compound	symmetry	case	theory	remark	formation energy [eV/atom]	experiment
TaC	P63/mmc	-	PET-MAD-S 1.6 (machine-learned potential)	-	-0.62	TaC (Fm-3m): formation enthalpy = -35 kcal/mol (298 K)
ordered MgSn0.5Ge2.5O4	Pm	-	WC	-	-1.51	-
Al5GaAsP5	Pmm2	-	DFT (PBE)	-	-0.57	-
PdPtSi2	Pm	-	RPBE	-	-0.54	-
BiSbO4	Cmmm	-	MACE-MPA-0+D3(BJ) (machine-learned potential)	-	-1.54	-
V2CN	P4/mmm	-	DFT (PBEsol)	doubtful: it includes the strain energy of another functional's geometry	-0.86	-
Hf3As2S3	P-62m	-	revPBE	-	-1.04	-
Cu2Ni2Ru	C2/m	-	SevenNet-l3i5 (machine-learned potential)	-	0.15	-
ordered Hf0.5Ti0.5O2	P-42_1m	-	DFT (PBEsol)	-	-3.35	HfTiO4 (orthorhombic alpha-PbO2 type, disordered, Pbcn): formation enthalpy = -2034 kJ/mol, or -3.513 eV/atom (powder, 298 K, oxide-melt solution calorimetry with tabulated oxide enthalpies)
LaLuTe6	Amm2	sheet, thickness 1 layer	vdW-DF-C09	doubtful: it includes the strain energy of another functional's geometry	-0.87	-
ordered PbS0.4Se0.6	C2/m	-	DFT (PBE)	-	-0.56	-
BiLi9Sb2	Immm	-	DFT (PBEsol)	-	-0.62	-
ordered Hf0.5Zr0.5SnS4	Pm	sheet, thickness 1 layer	r2SCAN+D3(BJ)	-	-1.13	-
Al2CS	R3m	-	PET-MAD-S 1.6 (machine-learned potential)	-	-0.04	-
V2BiLuO8	I-4	-	rSCAN	doubtful: it includes the strain energy of another functional's geometry	-2.71	-
anti-NiAs-type NbN	-	-	DFT (PBE)	-	-1.15	NbN (phase not stated): formation enthalpy = -1.22 eV/atom (298 K)
rh-In2O3	-	-	DFT (LDA)	-	-1.99	formation enthalpy = -925.92 kJ/mol (α, 298 K)
ordered HfSe1.5S0.5	-	sheet	DFT (PBE)	-	-1.40	-
ordered Mg0.5Zn0.5O	P4/mmm	-	DFT (PBEsol)	-	-2.11	-
GaInNAs	P3m1	-	PET-OMat-S (machine-learned potential)	-	0.18	-
Zr3Ru3VSi2	P-62m	-	MACE-MPA-0 (machine-learned potential)	-	-0.73	-
WSnO5	Pm	-	DFT (r2SCAN)	-	-1.95	-
SnZnAg2O4	C2/m	-	DFT (PBE)	-	-1.03	-
PtPdRb4Cl8	I4/mmm	-	DFT (PBEsol)	-	-1.41	-
ordered Sn0.75Ge0.25	I-42d	-	DFT (PBE)	-	0.10	-
Mn3Ir	P63/mmc	-	DFT (PBE)	-	-0.16	-
HfWN2	P-6m2	-	PET-OMAD-S (machine-learned potential)	-	-1.06	-
W2MoSi5Ge	C2	-	LAK	doubtful: it includes the strain energy of another functional's geometry	-0.11	-
Nb3NaK2S9	P3m1	-	DFT (PBEsol)	doubtful: it includes the strain energy of another functional's geometry	-0.94	-
ordered Ga0.8Al0.2As	I-4	-	DFT (PBE)	doubtful: it includes the strain energy of another functional's geometry	-0.38	-
TaNbS4	P2/m	sheet, 1 layer	optB88-vdW	doubtful: it includes the strain energy of another functional's geometry	-1.18	-
NbScSi2	Pmc2_1	-	DFT (PBE)	-	-0.73	-